Simulation summary

| formula | space group | system | method | remark | result | measured |
|---|---|---|---|---|---|---|
| tetragonal intermetallic Zr$_{4}$CuHg | P4/mmm, tetragonal | - | SevenNet-l3i5 (machine-learned potential) | - | C44 43.07 GPa | - |
| 2H-germanium | - | - | GFN1-xTB (tight binding) | - | mean density of states in a window of roughly ±0.4 eV centred on E$_{F}$ 0.092 states/eV per atom | - |
| NbP | I41md | - | r²SCAN+D3(BJ)-ATM | doubtful | calculated energy separation between the highest filled and lowest empty states 0.043 eV | - |
| La2IrAgSb2 | R3m | (11-20) surface, 9.5 Å film | PBE | - | surface formation energy 0.75 J/m^2 | - |
| trigonal Mg$_{3}$S$_{2}$Se | P$\bar{3}$m1, trigonal | As incorporated on the Se sublattice (As$_\text{Se}$), 1/4 substitution | WC | doubtful: the moment doesn't fit the electron count, so bands are partly filled on this k-mesh | calculated maximum bandgap in the neighbourhood of the Fermi energy 1.145 eV; calculated energy separation between the highest filled and lowest empty states 0.000 eV | - |
| orthorhombic ordered Al$_{0.5}$Ga$_{0.5}$P(0 0 1) | Pmmn, orthorhombic | 7.2 Å thick film | LDA | - | vacuum work function 5.30 eV | - |
| L12 MnNi3 | Pm-3m | - | PBEsol | - | atomic volume 10.8 Å^3/atom | volume 11.60 Å³/atom (diffraction) |
| hexagonal aluminum monoxycarbide (Al$_{2}$CO) | P$\bar{6}$m2, hexagonal | (11$\bar{2}$0)-oriented surface, 3.5 Å thick film | PBE | - | EA 2.96 eV | - |
| orthorhombic intermetallic Fe$_{3}$PtPdNi(0 1 0) | Amm2, orthorhombic | 3.7 Å thick film | PBEsol | - | average distance from each atom to its closest neighbor 2.433 Å; film thickness (nucleus to nucleus) 2.563 Å; shortest interatomic distance d$_{min}$ 2.379 Å | - |
| rhombohedral ordered Ge$_{0.25}$Si$_{0.75}$ | R3m, rhombohedral | neutral Si-site vacancy (V$_\text{Si}$) (next to 3 Ge and 1 Si), Si-rich limit, 28-atom supercell | r2SCAN | doubtful: it includes the strain energy of another functional's geometry | defect formation energy 3.58 eV | - |
| monoclinic ordered W$_{0.25}$Mo$_{0.75}$Te$_{2}$ | Pm, monoclinic | Sb incorporated on the Te sublattice (Sb$_\text{Te}$) (site 1 of 8), 1/16 substitution | r²SCAN+D3(BJ) | - | a-axis lattice constant 6.339 Å; b lattice parameter 3.503 Å; unit cell dimension c 13.66 Å; mean dopant-site bond length (CN = 3) 2.742 Å; volume change per atom -2.438 % | - |
| tetragonal intermetallic Ru$_{2}$PtNi$_{2}$Al$_{5}$ | P4/mmm, tetragonal | - | PET-OMat-S (machine-learned potential) | - | enthalpy of formation -0.72 eV per atom | - |
| cubic intermetallic LiRuIn$_{2}$(1 1 0) | Fm$\bar{3}$m, cubic | 4.5 Å thick film | PBEsol | - | vacuum work function 3.97 eV | - |
| orthorhombic ordered InTe$_{0.5}$S$_{0.5}$ | Pmn2$_{1}$, orthorhombic | - | PBE | - | bulk elastic modulus 15 GPa | - |
| hexagonal intermetallic Zr$_{2}$Ti$_{3}$Nb | P$\bar{6}$m2, hexagonal | - | PET-OMAD-S (machine-learned potential) | - | enthalpy of formation 0.10 eV per atom | - |
| bridgmanite (MgSiO3) | Pnma | (001) surface, 4.8 Å film | LDA | - | surface formation energy 1.58 J/m^2 | - |
| orthorhombic BeGeAsP | I2$_{1}$2$_{1}$2$_{1}$, orthorhombic | - | PBEsol | - | enthalpy of formation -0.22 eV per atom | - |
| hexagonal Ca$_{3}$S$_{2}$Se(11$\bar{2}$0) | P$\bar{6}$m2, hexagonal | 10.0 Å thick film | LDA | - | EA 2.73 eV | - |
| cubic titanium platinum silicide TiPtSi | F$\bar{4}$3m, cubic | neutral antisite Ti on the Pt sublattice (Ti$_\text{Pt}$), 24 atoms per supercell | PBE | - | average displacement of first-nearest-neighbor atoms away from the defect site 0.007 Å; largest host-atom relaxation distance 0.018 Å | - |
| orthorhombic silver difluoride | - | freestanding sheet, layer count 2 | revPBE+D3(BJ) | - | vacuum work function 6.85 eV | - |
| magnesium metagermanate ilmenite | - | - | LDA | - | static dielectric constant κ 10.1 | MgGeO3 (Pbca): static permittivity 6.8 (polycrystal, microwave dielectric measurement) |
| fluorite-type platinum dialuminide | - | - | r2SCAN | - | maximum zone-centre vibrational frequency of the computational cell 321.8 1/cm | - |
| alpha-quartz silicon dioxide(0001) | P3$_{1}$21, trigonal | 16.4 Å thick film | PBEsol | - | average distance from each atom to its closest neighbor 1.605 Å; film thickness (nucleus to nucleus) 15.45 Å; shortest interatomic distance d$_{min}$ 1.520 Å | - |
| hexagonal ordered In$_{0.5}$Ga$_{0.5}$S$_{0.5}$Se$_{0.5}$ | P6$_{3}$mc, hexagonal | freestanding sheet, layer count 2 | rev-vdW-DF2 | doubtful | ionization energy 5.49 eV | - |
| orthorhombic silver nitrite (AgNO$_{2}$) | Imm2, orthorhombic | Si incorporated on the N sublattice (Si$_\text{N}$), 1/8 substitution | r²SCAN+D3(BJ) | - | a-axis lattice constant 3.271 Å; b lattice parameter 6.332 Å; unit cell dimension c 5.178 Å; mean dopant-site bond length (CN = 2) 1.596 Å; volume change per atom 2.887 % | - |
| trigonal zirconium tin selenide ZrSn$_{3}$Se$_{8}$ | P$\bar{3}$m1, trigonal | freestanding sheet, layer count 2 | revTPSS | - | hole effective mass (harmonic mean over directions) 0.533 m_e | - |
| TaTiAl8 | P2/m | - | WC | - | mean density of states in a window of roughly ±0.4 eV centred on E$_{F}$ 0.553 states/eV per atom | - |
| monoclinic scandium indium nitride Sc$_{2}$InN$_{3}$(1 0 0) | C2/m, monoclinic | 20.4 Å thick film | PBEsol | - | surface formation energy 1.07 J/m^2 | - |
| wurtzite cadmium telluride(10$\bar{1}$0) | - | 16.2 Å thick film | r2SCAN | - | EA 3.97 eV | CdTe (F-43m): electron affinity 4.28 eV (p-type) |
| cubic intermetallic In$_{3}$Sn | Fm$\bar{3}$m, cubic | - | PBEsol | - | enthalpy of formation 0.00 eV per atom | - |
| HfZr3O8 | C2/m | - | PBEsol | - | enthalpy of formation -3.49 eV per atom | - |
| orthorhombic zirconium platinum germanide ZrPtGe$_{2}$ | Pmn2$_{1}$, orthorhombic | - | PBEsol | - | a-axis lattice constant 4.077 Å; b lattice parameter 6.187 Å; unit cell dimension c 5.511 Å; volumetric mass density 10.31 g/cm3; average distance from each atom to its closest neighbor 2.588 Å; shortest interatomic distance d$_{min}$ 2.532 Å | - |